NbRuPtPd (space group Pmmm); DFT (r2SCAN); atomic volume: 15.0 A^3/atom
HfCu$_5$Al$_4$ (space group P4/mmm); HISS; atomic volume: 13.9 A^3/atom
KRbTiF4Cl2 (space group Cm); r²SCAN+D3(BJ)-ATM; atomic volume: 19.8 A^3/atom
Ta$_6$Ni$_3$Pt (space group Amm2); PET-OMat-S (machine-learned potential); atomic volume: 15.8 A^3/atom
SrRhAl$_6$ (space group P4/mmm); PET-MAD-S 1.6 (machine-learned potential); atomic volume: 19.6 A^3/atom
In$_4$Al$_2$NSbAs$_4$ (space group Pm), uniaxial [100] strain of +0.5%; PBE0-1/3; atomic volume: 24.7 A^3/atom
TiRh$_2$NiB (space group P4/mmm); DFT (PBEsol); atomic volume: 12.4 A^3/atom
HfAuCuZn (space group F$\bar{4}$3m); WC; atomic volume: 15.6 A^3/atom
Ti$_2$NbSi$_2$ (space group P4/mbm), uniaxial [110] strain of +1.5%; PET-OMat-S (machine-learned potential); atomic volume: 15.7 A^3/atom
chalcopyrite LiInTe$_2$; hybrid DFT (HSE06); atomic volume: 33.2 A^3/atom
MgTiO$_3$ (space group Cmcm); DFT (r2SCAN); atomic volume: 9.7 A^3/atom [measured: MgTiO3 (R-3): volume = 10.25 Å³/atom (diffraction)]
Zn$_2$Cd$_2$SSe$_2$Te (space group P1); DFT (r2SCAN); atomic volume: 26.1 A^3/atom
AlB2N3 (space group P3m1); rSCAN; atomic volume: 7.4 A^3/atom
BaAgSb (space group P$\bar{6}$m2); MS-PBEl; atomic volume: 32.2 A^3/atom [measured: BaAgSb (P63/mmc): volume = 30.99 Å³/atom (diffraction)]
PbCl$_4$ (space group C2/c), pressure: 3 GPa; rVV10; atomic volume: 25.3 A^3/atom [measured: PbCl4 (C2/c) at ambient pressure: volume = 30.40 Å³/atom (150 K, diffraction)]
Cd5S2Se3 (space group R3m), -1% biaxial strain in the (0001) plane; vdW-DF2; atomic volume: 30.2 A^3/atom